r2SCAN meta-GGA run on hexagonal TaMoCo6 in No. 187, keeping the TaMoRh6 lattice (remark: doubtful) finished: net spin moment = 0.69 μB/atom
LAK run on trigonal HfZr2SiC4 in No. 156 (remark: doubtful: it includes the strain energy of another functional's geometry) finished: ΔH_f = -0.23 eV atom⁻¹
HSE06 hybrid DFT run on BaAl2O4 in Ama2, -1% biaxial strain in the (001) plane finished: calculated smallest valence-to-conduction band gap at the same k-point = 5.605 eV; vs measured: BaAl2O4 (P63): optical gap = 6.5 eV (roughly, at 10 K, by ultraviolet excitation spectroscopy, on a powder)
DFT-LDA run on cubic ScPdNi4 in No. 216 (remark: doubtful: it includes the strain energy of another functional's geometry) finished: ΔH_f = -0.40 eV atom⁻¹